Q: What does HSE03 give for TiCl$_{4}$ (titanic chloride) (P2/c, monoclinic)?
A: The calculated minimum direct band gap is 3.499 eV.

Task: estimate the DFT (PBE) result for BaSrLaRuO$_{6}$ (R3, rhombohedral) (-3% (0001) biaxial strain).
Answer: largest local magnetic moment (spin contribution) 1.539 Bohr magnetons, strain energy E$_{s}$ 7.977 meV per atom and direction-averaged in-plane stress σ$_{ip}$ (positive for tension) -2.035 GPa

Q: What does PET-OMAD-S (machine-learned potential) give for Cu2Al2Se3Te (C2) (+0.8% uniaxial strain along [100])?
A: The strain energy E$_{s}$ is 0.258 meV per atom and the axial stress under uniaxial loading (tensile positive) is 0.458 GPa.

Task: estimate the rigid-ion Morse (force field) result for cubic barium zirconium oxide (Pm-3m, cubic) (+1.2% (110) biaxial strain).
Answer: volume 15.0 A^3/atom
Experiment gives unstrained BaZrO3 (Pm-3m) a volume of 14.73 Å³/atom (diffraction).

Q: What does SCAN give for Ga2PSb (R-3m)?
A: The Fermi-level density of states is 0.406 states/eV per atom and the avg. Fermi velocity v$_{F}$ is 11.93 10⁵ m/s.

Task: estimate the PBE+D3(BJ) result for a sheet of W2Mo2STe7 (+2.25% biaxial strain in its plane).
Answer: average nearest-neighbor distance 2.668 Å, geometric thickness (center to center of the outermost atoms) 10.44 Å, d$_{min}$(S–first shell) 2.389 Å and longest S bond length in the first coordination shell 2.410 Å

Q: What does DFT (PBEsol) give for a 2D form of Sn$_{2}$BiPCl$_{2}$?
A: The formation energy from the elements is -0.29 eV atom⁻¹.

Task: estimate the DFT-LDA result for ZrN (zirconium(III) nitride) (F-43m, cubic).
Answer: mean density of states in a window of roughly ±0.2 eV centred on E$_{F}$ 0.349 states/eV per atom and avg. Fermi velocity v$_{F}$ 6.640 10⁵ m/s

Task: estimate the PBE+SOC result for vanadium molybdenum carbide (VMoC$_{2}$) (P4/mmm, tetragonal) (+2.25% (110) biaxial strain).
Answer: mean density of states in a window of roughly ±0.2 eV centred on E$_{F}$ 0.616 states/eV per atom and avg. Fermi velocity v$_{F}$ 4.922 10⁵ m/s

Q: What does PET-MAD-S 1.6 (machine-learned potential) give for ordered Hf$_{0.5}$Zr$_{0.5}$C (R-3m, rhombohedral) (-2% (0001) biaxial strain)?
A: The strain energy E$_{s}$ is 15.17 meV per atom and the direction-averaged in-plane stress σ$_{ip}$ (positive for tension) is -9.718 GPa.

Task: estimate the PBE+D3(BJ) result for AsTaF$_{8}$ (Cmmm, orthorhombic) (1.5 GPa) (remark: doubtful).
Answer: hole eff. mass (directional harmonic avg.) 2.250 mₑ

Task: estimate the DFT (PBE) result for 3R-copper(I) aluminate.
Answer: density 4.957 g/cm3, average nearest-neighbor distance 1.895 Å, length of lattice vector a 2.882 Å, lattice parameter c 17.12 Å and average distance from the Al site to its 6 nearest neighbors 1.925 Å
In the lab, CuAlO2 (R-3m) shows a density of 5.06 g/cm³ (delafossite) and a = 2.858, c = 16.958 Å (delafossite).

Task: estimate the PW91 result for a 2D form of cobalt niobium sulfide (CoNbS$_{4}$) (uniaxially strained by +1% along a shortest lattice vector) (remark: doubtful: the gap is so narrow that the bands may be crossed or inverted).
Answer: calculated minimum direct band gap 0.061 eV

Task: estimate the DFT (PBE) result for rubidium scandium silver bromide (Rb$_{2}$ScAgBr$_{6}$) (Fm-3m, cubic) (+1.5% (111) biaxial strain).
Answer: length of lattice vector a 11.11 Å, density 3.893 g/cm3, average nearest-neighbor distance 2.931 Å, d$_{min}$(Sc–first shell) 2.671 Å, longest Sc bond length in the first coordination shell 2.671 Å and strain perpendicular to the (111) plane -1.581 %

Q: What does PET-OMat-S (machine-learned potential) give for cubic perovskite BaRuO3 (Pm-3m) (at 8 GPa)?
A: The volume is 12.7 A^3/atom.
In the lab, BaRuO3 (R-3m) at ambient pressure shows a volume of 13.78 Å³/atom (diffraction).

Q: What does MEAM (force field) give for MnFeNi2 (Imm2)?
A: The Hill-averaged shear modulus G$_{H}$ is 60.96 GPa, the Hill Young's modulus E$_{H}$ is 163.1 GPa, the ν$_{H}$ is 0.338, the longitudinal wave velocity of the polycrystalline aggregate is 5.517 km s⁻¹, the isotropic aggregate V$_{S}$ is 2.732 km s⁻¹ and the Debye temperature (elastic) is 403.3 K.

Q: What does DFT (PBEsol) give for tungsten vanadium oxide (WVO$_{4}$) (Cmmm, orthorhombic) (remark: doubtful: it includes the strain energy of another functional's geometry)?
A: The formation energy from the elements is -2.21 eV atom⁻¹.

Q: What does PET-OMAD-S (machine-learned potential) give for ordered Sn$_{0.25}$Ge$_{0.75}$Se (Cmmm, orthorhombic)?
A: The formation energy from the elements is -0.28 eV atom⁻¹.

Task: estimate the DFT-LDA result for CrS2 (I-42d).
Answer: mean density of states in a window of roughly ±0.2 eV centred on E$_{F}$ 0.550 states/eV per atom, near-E$_{F}$ spin polarization 54.00 % and largest local magnetic moment (spin contribution) 1.723 Bohr magnetons

Task: estimate the HSE06@PBE result for Ta$_{2}$O$_{5}$ (tantalum(V) oxide) (Cmmm, orthorhombic) (+0.8% (001) biaxial strain).
Answer: calculated E$_{gap}$ 3.98 eV
As measured, unstrained Ta2O5 (phase not stated) has a band gap of 4.0 eV (approximate).

Task: estimate the PET-OMAD-S+D3(BJ) (machine-learned potential) result for BiSbSe$_{3}$ (R3m, rhombohedral) (-0.5% (0001) biaxial strain) (remark: without LO-TO splitting).
Answer: highest Γ-point phonon frequency 201 cm-1

Task: estimate the PET-OMat-S (machine-learned potential) result for CdSb (cadmium monoantimonide) (Pmmm, orthorhombic) (remark: doubtful: it relaxed to a cell whose proportions differ from the given one's by over 8%).
Answer: volume 27.1 A^3/atom
When CdSb (Pbca) is measured, the volume is 28.46 Å³/atom (diffraction).

Q: What does DFT (PBEsol) give for HfCrFe$_{2}$ intermetallic (P4/mmm, tetragonal)?
A: The minimum optical phonon frequency ω$_{min}$ at the Γ point (imaginary modes negative) is 102.8 cm-1.

Task: estimate the r2SCAN meta-GGA result for ordered Sc$_{0.5}$Al$_{0.5}$N (P3m1, trigonal) (-1.5% (0001) biaxial strain).
Answer: volume 12.2 A^3/atom

Task: estimate the DFT (PBE) result for PdPt3 (Pm-3m).
Answer: formation energy from the elements -0.03 eV atom⁻¹

Task: estimate the DFT (PBEsol) result for OsFeSb3As (Pm).
Answer: d$_{min}$(As–first shell) 2.377 Å and longest As bond length in the first coordination shell 2.783 Å

Task: estimate the rev-vdW-DF2 result for fcc copper.
Answer: mean density of states in a window of roughly ±0.2 eV centred on E$_{F}$ 0.304 states/eV per atom, avg. Fermi velocity v$_{F}$ 10.88 10⁵ m/s, Hill-averaged shear modulus G$_{H}$ 52.14 GPa, Hill Young's modulus E$_{H}$ 140.1 GPa, stiffness matrix element C11 185.5 GPa and stiffness matrix element C12 130.3 GPa
As measured, Cu (Fm-3m) has a shear modulus of 45 GPa (fcc), a Young's modulus of 117 GPa (bulk material), a C11 of 169 GPa (fcc) and a C12 of 121.4 GPa (A1, single crystal, 298 K, adiabatic).

Q: What does PBE+D3(BJ) give for ordered In$_{0.25}$Ga$_{0.75}$S (P3m1, trigonal)?
A: The hole eff. mass (directional harmonic avg.) is 0.378 mₑ.

Q: What does DFT (PBE) give for CsCl-type CoFe (3 GPa) (remark: without LO-TO splitting)?
A: The highest Γ-point phonon frequency is 261 cm-1.

Q: What does DFT (PBE) give for ordered PbS$_{0.25}$Se$_{0.5}$Te$_{0.25}$ (C2/m, monoclinic) (-1% [010] uniaxial strain)?
A: The electron band mass is 0.12 mₑ.

Q: What does BLYP give for niobium vanadium nitride (Nb$_{2}$VN$_{3}$) (Immm, orthorhombic) (1.5 GPa)?
A: The total magnetic moment per atom is 0.25 Bohr magnetons per atom.

Task: estimate the DFT (PBE) result for CaFBr (P4/nmm, tetragonal) (with the lattice vectors of CaFCl).
Answer: calculated minimum direct band gap 4.803 eV